First-principles data

Sc5Re2C7 (space group Cmmm, orthorhombic) was studied in r²SCAN+rVV10, where its highest plasma frequency ωp in any direction equals 3.90 eV and its plasma frequency anisotropy ωp,max/ωp,mid equals 1.2.
MgTe (space group P4/nmm) was studied in HSE06+D3, where its calculated direct band gap equals 1.82 eV, its mass density equals 4.64 g/cm³ and its ΔE vs. competing phases equals 131 meV/atom. In experiments on MgTe (F-43m), the band gap is 3.5 eV (quoted in the Experimental column of Table 1). In experiments on MgTe (wurtzite, P63mc), the density is 3.85 g/cm³.